Calculated properties

Ba2ThZr4N8 in R-3m was studied in r2SCAN meta-GGA, where its formation energy from the elements equals -1.5 eV per atom.
Within r2SCAN meta-GGA, rhombohedral W2Mo2Mn in R-3m, #166 is found to have a formation energy from the elements of 0.1 eV per atom.
orthorhombic BaB5O7N in Pna21, #33 was studied in r2SCAN meta-GGA, where its calculated VBM–CBM gap equals 7.7 eV.
orthorhombic FeRhO2(SO4) in Fddd, #70 was studied in r2SCAN+U+rVV10, where its mean atomic volume equals 11 A^3/atom.
orthorhombic Na4Li7Cu3SnTe9 in C2221, #20 was studied in HSEsol, where its formation energy from the elements equals -0.8 eV per atom.
full-Heusler Fe2TiSi was studied in r2SCAN meta-GGA, where its formation energy from the elements equals -0.5 eV per atom.
Within HSE06 hybrid DFT, PbInTeI in Pmm2 is found to have a calculated VBM–CBM gap of 0.0 eV.
Within HSE06 hybrid DFT, rhombohedral Si2Te3 in R-3, #148 is found to have a calculated VBM–CBM gap of 1.8 eV. Experimentally, Si2Te3 (hexagonal, P-31c) has a band gap of 1.89 eV.
Within PET-MAD, harmonic, on a structure that the potential relaxed and DFT didn't, triclinic Ba2SnMo2N4 in P-1, #2 is found to have a wavenumber of the lowest-lying q = 0 optical phonon computed with an ML potential (negative for an unstable mode) of 23 cm^-1, a highest zone-centre mode wavenumber from an ML force field neglecting LO/TO splitting of 962 cm^-1, a lowest cell-doubling zone-boundary phonon frequency (MLIP, imaginary modes shown as negative) of -16 cm^-1, a largest imaginary phonon frequency from a machine-learning potential (given as negative, 0 if none) of -16 cm^-1 and a phonon ω_max (MLIP) of 962 cm^-1.
Within r2SCAN+rVV10, tetragonal Y2S3 in P-4m2, #115 is found to have a mean atomic volume of 22 A^3/atom. In experiments on Y2S3 (P21/m), the volume is 23.57 Å³/atom (293 K, diffraction).
Within r2SCAN+rVV10, Hf2CO2 in C2/m is found to have a theoretical density of 10.86 g/cc, a decomposition energy ΔE_d (compound minus competing phases) of 227 meV/atom and an atomisation energy per atom of 7.90 eV per atom.
triclinic ZrMo2O5 in P1, #1 was studied in r2SCAN meta-GGA (remark: the magnetic order is undecided), where its net magnetization equals 0.0 Bohr magnetons per atom.
Within r2SCAN+U, FeAlRh2O6 in P-6m2 is found to have a formation energy from the elements of -1.7 eV per atom.
wurtzite BN was studied in r2SCAN meta-GGA, where its net magnetization equals 0.0 Bohr magnetons per atom.
scheelite-type BaMoO4 in I41/a, #88 was studied in HSE06 hybrid DFT, where its calculated E_g^dir equals 5.59 eV. In the lab, BaMoO4 (I41/a) shows an optical gap of 4.47 eV (scheelite, powder, ball-milled 30 min at 850 rpm, crystallite size 27 nm, UV-Vis absorption).
Within r2SCAN meta-GGA, tetragonal NaLiHgO2 in P4/nmm, #129 is found to have a mean atomic volume of 15 A^3/atom.